Calculated properties

tetragonal Fe$_{2}$CoNi [No. 123]
functional: DFT-PBE
net magnetic moment: 1.91 μB per atom

monoclinic Fe$_{2}$GaSb [No. 4], -1.6% isotropic strain within the (001) plane
functional: DFT-PBE
density of states within about 0.2 eV of the Fermi level: 0.927 states/eV per atom
spin polarisation near the Fermi level: -54.44 %
largest spin moment on one atom: 1.799 μB
energy relative to the unstrained cell: 4.839 meV/atom
mean in-plane stress, positive in tension: -3.181 GPa

trigonal MgGe$_{2}$SnTe$_{5}$ [No. 156], uniaxially strained by -1.5% along [0001]
functional: rev-vdW-DF2
mean transverse strain: 0.550 %

ice VIII (water) [No. 141]
functional: PBE+D3(BJ)
density: 1.577 g/cm³
mean distance to the nearest neighbour: 0.998 Å
lattice constant a: 4.723 Å
shortest distance from H to another atom: 0.998 Å
experimental value: density 1.5 g/cm³ (ice VIII, 98 K, quenched, metastable at 1 atm, X-ray diffraction), a = 4.8, c = 6.99 Å (ice VIII, 110 K, metastable at atmospheric pressure)

orthorhombic SiSn [No. 69]
functional: PET-MAD-S 1.6 (machine-learned potential)
remark: without LO-TO splitting
highest zone-center phonon frequency: 438 cm⁻¹

orthorhombic calcium chromite (CaCr$_{2}$O$_{4}$) [No. 62]
functional: DFT-r2SCAN
largest spin moment on one atom: 2.890 μB
experimental value: ordered moment 2.88 μB (for Cr, 1.5 K, neutron powder diffraction)

t-hafnium oxide
functional: PW91
theoretical smallest direct gap: 4.816 eV
experimental value: HfO2 (phase not stated): smallest direct gap 5.9 eV

ScGaAl4N6 [P3m1]
functional: SevenNet-0 (machine-learned potential)
formation energy: -1.30 eV per atom

CuAu-type InGaAs$_{2}$, +0.8% isotropic strain within the (001) plane
functional: DFT-PBEsol
energy relative to the unstrained cell: 0.860 meV/atom
mean in-plane stress, positive in tension: 0.696 GPa

AlSb [F-43m], on the lattice of GaSb
functional: DFT (LDA)
shear modulus (Hill average): 32.51 GPa
Young's modulus (Hill average): 83.02 GPa
elastic constant C11: 92.07 GPa
elastic constant C12: 46.91 GPa
elastic constant C44: 41.51 GPa
experimental value: unstrained AlSb (F-43m): shear modulus 32.5 GPa (isotropic average), Young's modulus 83 GPa (polycrystal, 298 K); unstrained AlSb (ZnS type, F-43m): C11 89.4 GPa (single crystal, adiabatic); unstrained AlSb (zinc blende, F-43m): C44 40.76 GPa (300 K); unstrained AlSb (zincblende, F-43m): C12 44.25 GPa (300 K)

HfZrS$_{2}$Se$_{2}$, 2D form, in-plane strain: -1%, biaxial
functional: DFT-PBE
lowest optical phonon at the zone centre (negative if imaginary): 46.12 cm⁻¹

orthorhombic GeBi$_{2}$SeTe$_{3}$ [No. 44]
functional: PET-OMAD-S (machine-learned potential)
remark: without LO-TO splitting
highest zone-center phonon frequency: 165 cm⁻¹

YCuS2O8 [Amm2]
functional: DFT (LDA)
volume: 12.5 Å³ per atom

cubic tungsten hexachloride (WCl$_{6}$) [No. 229], -0.5% isotropic strain within the (001) plane
functional: DFT (LDA)
energy relative to the unstrained cell: 0.653 meV/atom
mean in-plane stress, positive in tension: -0.190 GPa

tetragonal HZO (HfZrO$_{4}$) [No. 115], +1.5% isotropic strain within the (100) plane
functional: DFT-r2SCAN
energy relative to the unstrained cell: 4.280 meV/atom
mean in-plane stress, positive in tension: 3.918 GPa

rhombohedral nickel monoaluminide (NiAl) [No. 166]
functional: DFT-PBE
volume: 12.6 Å³ per atom
experimental value: NiAl (Pm-3m): volume 11.96 Å³/atom (diffraction)

hexagonal HfRu$_{5}$N$_{6}$ [No. 187]
functional: AM05
theoretical band gap: 0.00 eV

rhombohedral SnSiGe$_{2}$ [No. 160], +3% biaxial (0001) strain at constant perpendicular cell length
functional: DFT-PBE
density of states within about 0.2 eV of the Fermi level: 0.069 states/eV per atom
energy relative to the unstrained cell: 18.51 meV/atom
mean in-plane stress, positive in tension: 3.667 GPa

monoclinic In$_{6}$Se$_{7}$ [No. 11], uniaxial ε_[010] = +1.6%, ε$_{⊥}$ = 0
functional: PET-OMat-S (machine-learned potential)
energy relative to the unstrained cell: 1.347 meV/atom
uniaxial stress, positive in tension: 0.976 GPa

tetragonal ZnLiAl [No. 99]
functional: DFT-PBE
formation energy: 0.00 eV per atom

orthorhombic GaAlBSb$_{3}$ [No. 20]
functional: MACE-MPA-0 (machine-learned potential)
shear modulus (Hill average): 25.08 GPa
Young's modulus (Hill average): 65.91 GPa
Poisson's ratio (Hill average): 0.314
Vickers hardness (empirical estimate): 3.788 GPa
longitudinal speed of sound in a polycrystal: 4.254 km/s
transverse speed of sound in a polycrystal: 2.217 km/s

Ta [Im-3m]
functional: LAK
theoretical band gap: 0.00 eV
experimental value: band gap 0 eV (a metal, no gap)

half-Heusler YPdBi [F-43m], +1% uniaxial strain along [110]
functional: PET-MAD-S 1.6 (machine-learned potential)
remark: without LO-TO splitting
highest zone-center phonon frequency: 157 cm⁻¹

cubic KTiH$_{3}$ [No. 221]
functional: DFT-PBE
remark: not the ground state
density: 2.357 g/cm³
mean distance to the nearest neighbour: 2.159 Å
lattice constant a: 3.988 Å
mean distance from the Ti site to its 6 nearest neighbours: 1.994 Å

cubic vanadium nitride (VN) [No. 225]
functional: DFT-PBEsol
density: 6.386 g/cm³
mean distance to the nearest neighbour: 2.036 Å
lattice constant a: 4.073 Å
mean distance from the N site to its 6 nearest neighbours: 2.036 Å
experimental value: density 6.102 g/cm³ (B1 rock-salt, calculated from X-ray lattice constant), a = 4.126 Å (cubic face-centred (γ), X-ray diffraction)

Ga3LuO6 [Cm]
functional: DFT-r2SCAN
remark: doubtful: it includes the strain energy of another functional's geometry
formation energy: -2.43 eV per atom

Mo2S3Se, sheet
functional: DFT-r2SCAN
remark: doubtful
electron affinity: 3.88 eV

monoclinic Ba$_{4}$GaTaO$_{8}$ [No. 12], uniaxially strained by +2.4% along [100]
functional: DFT-PBE
remark: doubtful
mean electron effective mass: 1.54 electron masses

Zr2GeSiO8 [I-4]
functional: DFT-PBE
remark: doubtful
hole mass (harmonic mean over directions): 1.511 m_e

monoclinic BiSbSeTe$_{2}$ [No. 8]
functional: PET-OMat-S+D3(BJ) (machine-learned potential)
lowest optical phonon at the zone centre (negative if imaginary): 38.51 cm⁻¹

orthorhombic MnCo$_{7}$ [No. 25]
functional: DFT (LDA)
remark: doubtful: it includes the strain energy of another functional's geometry
formation energy: 0.05 eV per atom

rhombohedral RuPt$_{2}$NiSi$_{2}$ [No. 166]
functional: optB86b-vdW
density of states within about 0.2 eV of the Fermi level: 0.884 states/eV per atom